DFT results

rhombohedral Sc4SSeTe4 [R3m] | rev-vdW-DF2 | average volume per atom 26.6 A^3/atom
triclinic CaMg3Ti4N8 [P1] | PET-MAD-S 1.6 (machine-learned potential) (remark: without LO-TO splitting) | highest-frequency Γ mode without LO–TO splitting 800 1/cm
cubic Sr2NH [Fd-3m] | PBEsol | formation energy per atom -0.70 eV atom⁻¹
tetragonal Y5LiIn4 [P4/mmm] | LDA | density of states within about 0.2 eV of the Fermi energy 0.738 states/eV per atom
monoclinic HgCd3SeTe3 [Cm] | r2SCAN | average volume per atom 33.7 A^3/atom
ReCo3 [P63/mmc], on the lattice of ReIr3 | WC (remark: doubtful) | density of states within about 0.2 eV of the Fermi energy 1.218 states/eV per atom
zinc-blende GaSb [F-43m], -2.4% biaxial strain in the (001) plane | HSE06 | theoretical band gap Eg 0.74 eV; vs measured: unstrained GaSb (zinc blende, F-43m): band gap 0.81 eV (0 K, temperature-dependent photoluminescence)
monoclinic Ag2In2STe3 [C2], at 3 GPa | HSE06 | average volume per atom 29.7 A^3/atom
monoclinic Cs3RbO8 [C2] | OFR2 | density of states within about 0.4 eV of the Fermi energy 1.296 states/eV per atom
MnWC2 [P63/mmc] | WC (remark: doubtful: it includes the strain energy of another functional's geometry) | formation energy per atom -0.01 eV atom⁻¹
cubic ScNi2 [Fd-3m] | r2SCAN+rVV10 | density of states within about 0.2 eV of the Fermi energy 0.676 states/eV per atom
tetragonal YSc4Pt5 [P4/mmm] | LAK (remark: doubtful: it includes the strain energy of another functional's geometry) | formation energy per atom -1.31 eV atom⁻¹
triclinic Cu2CdGeS2Te2 [P1] | r2SCAN | density 5.452 g/cm³ | mean nearest-neighbour (NN) spacing 2.405 Å | lattice parameter along the a axis 7.019 Å | b-axis length 7.038 Å | c 8.175 Å
monoclinic HfTiO4 [Pc] | PBEsol | density 7.533 g/cm³ | mean nearest-neighbour (NN) spacing 1.910 Å | lattice parameter along the a axis 4.927 Å | b-axis length 4.943 Å | c 5.294 Å | cell angle beta (conventional cell) 96.83 deg; vs measured: HfTiO4 (Pbcn): density 7.21 g/cm³
monoclinic Na2TlInBr4 [P2/m], P2/m order with 62% unlike pairs | r2SCAN (remark: doubtful: it includes the strain energy of another functional's geometry) | energy relative to the P2/m ordering with 46% unlike pairs 42.05 meV per atom
monoclinic Cd3Be2STe4 [Cm], +4.5% shear strain between [010] and [100] | LDA | hole effective mass (harmonic mean over directions) 0.252 m_e